Simulation summary

[DFT (PBE)] monoclinic ordered InGa0.5Al0.5O3 [Cm], +0.8% uniaxial strain along [010] (remark: doubtful): hole mass (harmonic mean over directions) = 4.015 m_e
[r2SCANh] rhombohedral ordered ZnIn0.5Al1.5O4 [R-3m]: calculated band gap = 4.3 eV
[r2SCAN+D3(BJ)-ATM] tetragonal Ba3Zr2S7 [I4/mmm], -2.4% biaxial strain in the (001) plane: electron effective mass = 0.24 electron masses
[DFT (PBE)] hexagonal CsMnI3 [P63/mmc], +3.6% shear strain between [1-100] and [0001]: calculated smallest direct gap = 1.875 eV
[DFT (PBEsol)] monoclinic PdRu3GeSi3 [Pm]: mean distance from the Ru site to its 10 nearest neighbours = 2.656 Å
[optB88-vdW] PtNiSi2 [Pmn21], +3% uniaxial strain along [010]: density of states within about 0.2 eV of the Fermi level = 0.282 states/eV per atom
[r2SCAN meta-GGA] cubic ordered Hf0.5Zr0.5Mo2 [F-43m]: density of states within about 0.2 eV of the Fermi level = 0.497 states/eV per atom
[GW (G₀W₀@PBE)] Ga2SeS [P3m1]: calculated smallest direct gap = 2.075 eV
[PBE+U] monoclinic Li3CuNi4O8 [C2/m]: formation energy = -1.4 eV per atom
[DFT (PBEsol)] orthorhombic ordered Hf0.25Zr0.25Ti0.5N [Pmmm], +2.4% biaxial strain in the (100) plane, other dimensions held: mean distance to the nearest neighbour = 2.212 Å, shortest distance from Hf to its first shell of neighbours = 2.198 Å, longest distance from Hf to its first shell of neighbours = 2.244 Å
[DFT (PBEsol)] orthorhombic ordered In0.5Ga0.5As0.5P0.5 [Pmm2]: bulk modulus = 68 GPa
[PBE+D3(BJ)] InTe [C2/m]: bulk modulus = 30 GPa; vs observed: InTe (I4/mcm): bulk modulus = 28.7 GPa (high-pressure diffraction)